Calculated properties

With G0W0 with spin-orbit coupling, we obtain for wurtzite beryllium telluride a theoretical electronic band gap of 3.14 eV. In experiments on BeTe (F-43m), the band gap is 2.8 eV (indirect).
With r2SCAN, we obtain for Nb5As4 (I4/m) a theoretical electronic band gap of 0.00 eV.
With r2SCAN, we obtain for CuBS2 (Cc) a theoretical electronic band gap of 0.44 eV. Measurements on CuBS2 (I-42d) find a band gap of 3.61 eV (powder, UV-Vis diffuse reflectance).
With r2SCANh, we obtain for bismuth pyrotitanate (Bi2Ti2O7) (P3_2, No. 145) a theoretical electronic band gap of 3.76 eV. When Bi2Ti2O7 (Fd-3m) is measured, the band gap is 3.0 eV.